We ran r2SCAN+rVV10 on monoclinic Cu$_{2}$SiO$_{6}$Se (P2$_{1}$/c) and found that its theoretical density is 4.54 g/cc, its energy above the convex hull of competing phases is 42 meV per atom and its energy of cohesion is 4.74 eV per atom.
When CuFeBr4 (P-42c) is calculated with r2SCAN+U+rVV10, the formation enthalpy is -0.56 eV per atom.
When rhombohedral SnHfSe$_{3}$ (R3m) is calculated with HSE06 hybrid DFT, the calculated minimum direct energy gap is 1.16 eV and the calculated band gap including spin-orbit coupling is 0.10 eV.
When monoclinic V$_{2}$IrO$_{5}$ (Pm) is calculated with r2SCAN+U (remark: the magnetic order is undecided), the magnetization M is 0.26 μB per atom.
When tetragonal barium manganese arsenide (I4/mmm) is calculated with r2SCAN+rVV10, the site magnetic moment (max.) is 3.90 Bohr magnetons, the spontaneous magnetization is 0.00 T and the lowest energy among non-FM spin configurations, referenced to FM is -450.6 meV per magnetic atom. In experiments on BaMn2As2 (I4/mmm), the ordered moment is 3.88 μB (tetragonal ThCr2Si2-type, for Mn, 10 K, neutron powder diffraction).
We ran r2SCAN meta-GGA on NaFeAs (P4/nmm) and found that its cell volume per atom is 18.9 Å³/atom.
When triclinic GeV$_{2}$S$_{7}$ (P1) is calculated with r2SCAN+rVV10, the magnetization M is 0.00 μB per atom.
We ran r2SCAN meta-GGA on monoclinic TaHf$_{2}$C (C2/m) (spin-unpolarized) and found that its formation enthalpy is -0.53 eV per atom.
When tetragonal W$_{7}$Si$_{3}$ (P4/nmm) is calculated with r2SCAN meta-GGA, the formation enthalpy is -0.14 eV per atom.
When tetragonal Ta$_{2}$O$_{3}$ (P4/m) is calculated with r2SCAN meta-GGA, the incompressibility is 237 GPa.
When tetragonal magnesium aluminate (I-42d) is calculated with r2SCAN meta-GGA, the cell volume per atom is 11.0 Å³/atom. In experiments on MgAl2O4 (Fd-3m), the volume is 9.87 Å³/atom (diffraction).
We ran r2SCAN meta-GGA on rhombohedral Sn$_{3}$AlBa (R-3m) and found that its theoretical density is 5.24 g/cc, its energy above the convex hull of competing phases is 65 meV per atom, its energy of cohesion is 3.43 eV per atom and its Fermi-level density of states is 0.11 per eV per atom.
When Hf5B2 (C2/m) is calculated with r2SCAN meta-GGA, the theoretical density is 12.73 g/cc, the energy above the convex hull of competing phases is 15 meV per atom, the energy of cohesion is 6.76 eV per atom and the Fermi-level density of states is 0.41 per eV per atom.
We ran r2SCAN+rVV10 on orthorhombic SnRhSb (Cmce) (spin-unpolarized) and found that its cell volume per atom is 20.8 Å³/atom.
When tetragonal germanium dioxide (I4/m) is calculated with r2SCAN meta-GGA, the magnetization M is 0.00 μB per atom.
We ran r2SCAN meta-GGA on SbAs (Pnma) and found that its formation enthalpy is 0.00 eV per atom.
When triclinic WSnO$_{5}$ (P-1) is calculated with r2SCAN+rVV10, the cell volume per atom is 12.1 Å³/atom.
We ran r2SCAN meta-GGA on an orthorhombic tellurium trioxide(1 1 1) slab (Fddd) and found that its ionisation energy is 9.17 eV.
When monoclinic Ga$_{2}$B (P2) is calculated with r2SCAN meta-GGA, the theoretical density is 5.39 g/cc, the energy above the convex hull of competing phases is 90 meV per atom, the energy of cohesion is 3.87 eV per atom and the Fermi-level density of states is 0.19 per eV per atom.
We ran HSE06 hybrid DFT on Cs2S (Fm-3m) and found that its calculated minimum direct energy gap is 3.47 eV.
When hexagonal PdNi$_{3}$ (P6$_{3}$/mmc) is calculated with r2SCAN meta-GGA, the magnetization M is 0.64 μB per atom. Experiment gives Ni0.75Pd0.25 (alloy, Fm-3m) a saturation moment per atom of 0.59 μB.
When orthorhombic SnNa$_{2}$Te$_{2}$S (Cmc2$_{1}$) is calculated with G0W0 with spin-orbit coupling, the calculated band gap is 2.63 eV.
We ran r2SCAN meta-GGA on Mn2IrPtAlSi (P21/m) and found that its site magnetic moment (max.) is 3.89 Bohr magnetons, its spontaneous magnetization is 1.05 T, its magnitude of the spin polarization at the Fermi level is 13 % and its lowest energy among non-FM spin configurations, referenced to FM is 25 meV per magnetic atom.
When tetragonal Au$_{4}$TiLa$_{2}$O$_{2}$ (I4/mmm) is calculated with r2SCAN meta-GGA (remark: the magnetic order is undecided), the magnetization M is 0.00 μB per atom.
We ran r2SCAN+U+rVV10 on orthorhombic Fe$_{2}$Bi$_{2}$O$_{5}$ (Cmce) and found that its formation enthalpy is -1.39 eV per atom.
When orthorhombic BiW (Pmma) is calculated with r2SCAN+rVV10, the cell volume per atom is 24.7 Å³/atom.
When orthorhombic Pd$_{6}$LaSi$_{3}$ (Pnma) is calculated with r2SCAN meta-GGA, the formation enthalpy is -0.78 eV per atom.
We ran r2SCAN meta-GGA on lithium niobate-type zinc metagermanate and found that its G is 115 GPa and its Young's modulus is 295 GPa.
We ran r2SCAN+rVV10 on antifluorite magnesium silicide and found that its theoretical density is 2.01 g/cc, its energy above the convex hull of competing phases is -78 meV per atom and its energy of cohesion is 3.02 eV per atom. Measurements on it find a density of 1.988 g/cm³ (CaF2 type).
We ran r2SCAN meta-GGA on a tetragonal Al$_{2}$IrMn(1 0 2) slab (P4/mmm) and found that its E$_{vac}$ − E$_{F}$ is 4.62 eV.
We ran r2SCAN meta-GGA on skutterudite-type FeAs$_{3}$ and found that its incompressibility is 105 GPa.
We ran r2SCAN+U on trigonal CrCo$_{2}$Li$_{3}$O$_{6}$ (P-3m1) and found that its theoretical density is 4.84 g/cc and its energy above the convex hull of competing phases is 5 meV per atom.